DFT results

orthorhombic GePb4Sn3 (space group Amm2, #38), -0.8% (010) biaxial strain by r²SCAN => electronic density of states near the Fermi level (within about 0.2 eV) 0.154 states/eV per atom, strain energy per atom 1.015 meV atom⁻¹, mean in-plane stress (negative in compression) -0.582 GPa
α-Ta by GGA-PBEsol => electronic density of states near the Fermi level (within about 0.2 eV) 1.330 states/eV per atom, average electron speed at the Fermi level 6.058 10⁵ m/s, polarization-averaged intraband plasma energy 9.091 eV, orientation-averaged ρλ product 4.135 10⁻¹⁶ Ω m² [expt.: plasma energy = 7.2 eV (295 K, Drude fit)]
1T-SiTe2 (space group P-3m1, #164), [11-20] axis strained by +2%, remaining dimensions unchanged by rVV10 (remark: doubtful) => electronic density of states near the Fermi level (within about 0.2 eV) 0.538 states/eV per atom
orthorhombic FeB (iron boride) (space group Cmcm, #63), -1.2% (001) biaxial strain by r2SCAN+rVV10 => electronic density of states near the Fermi level (within about 0.2 eV) 0.471 states/eV per atom, average electron speed at the Fermi level 3.951 10⁵ m/s, DOS spin polarization near EF -48.12 %, maximum spin magnetic moment on a single atom 1.972 μB, strain energy per atom 3.671 meV atom⁻¹, mean in-plane stress (negative in compression) -6.187 GPa [expt.: unstrained FeB (Pnma): ordered moment = 1.1 μB (for Fe, 4 K, magnetisation)]
trigonal SrMgAu2Si2 (strontium magnesium gold silicide) (space group P-3m1, #164), using the SrMgCu2Si2 cell parameters by r²SCAN => electronic density of states near the Fermi level (within about 0.2 eV) 0.336 states/eV per atom
tetragonal TaNbCu3Al3 intermetallic (space group P4mm, #99), -3% (001) biaxial strain by mBEEF => electronic density of states near the Fermi level (within about 0.2 eV) 0.484 states/eV per atom
tetragonal Sc2NiGa intermetallic (space group P4/mmm, #123) by r2SCAN+rVV10 => electronic density of states near the Fermi level (within about 0.2 eV) 0.572 states/eV per atom, average electron speed at the Fermi level 4.109 10⁵ m/s
tetragonal Zr4MoPd intermetallic (space group P4/mmm, #123) by GGA-PBEsol => electronic density of states near the Fermi level (within about 0.2 eV) 1.167 states/eV per atom, polarization-averaged intraband plasma energy 4.628 eV, ab-plane unscreened plasma frequency 4.909 eV, ħω_p,c 4.007 eV, orientation-averaged ρλ product 8.845 10⁻¹⁶ Ω m², in-plane ρλ product 7.651 10⁻¹⁶ Ω m²
trigonal Pt2Se3Te (space group P3m1, #156), +1% strain applied along the [1-100] axis by optPBE-vdW => electronic density of states near the Fermi level (within about 0.2 eV) 0.310 states/eV per atom, strain energy per atom 0.693 meV atom⁻¹, uniaxial tensile stress (negative in compression) 0.996 GPa
trigonal C3Ge2Si3 (space group P3m1, #156) by HSE => electronic density of states near the Fermi level (within about 0.2 eV) 0.203 states/eV per atom
YPt2Cu (space group P4/mmm), on the lattice of YPt2Pd by N12 => electronic density of states near the Fermi level (within about 0.2 eV) 0.200 states/eV per atom, average electron speed at the Fermi level 6.829 10⁵ m/s
orthorhombic SrCaCuGa intermetallic (space group Amm2, #38) by SCAN => electronic density of states near the Fermi level (within about 0.2 eV) 0.787 states/eV per atom, average electron speed at the Fermi level 4.273 10⁵ m/s
cubic NiCu intermetallic (space group Pm-3m, #221), using the PdCu cell parameters by PBEsol+SOC => electronic density of states near the Fermi level (within about 0.2 eV) 1.715 states/eV per atom, maximum spin magnetic moment on a single atom 0.275 μB, magnitude of the largest atomic orbital magnetic moment 0.047 μB
monoclinic I2MoO2 (space group C2/c, #15), pressure: 2 GPa by HSEsol+SOC => electronic density of states near the Fermi level (within about 0.2 eV) 0.096 states/eV per atom
orthorhombic YMgAl intermetallic (space group Imma, #74), using the CaMgAl cell parameters by optB88-vdW => electronic density of states near the Fermi level (within about 0.2 eV) 0.877 states/eV per atom
hexagonal CoAl2Si (cobalt aluminum silicide) (space group P63/mmc, #194) by GGA-PBEsol => electronic density of states near the Fermi level (within about 0.2 eV) 0.418 states/eV per atom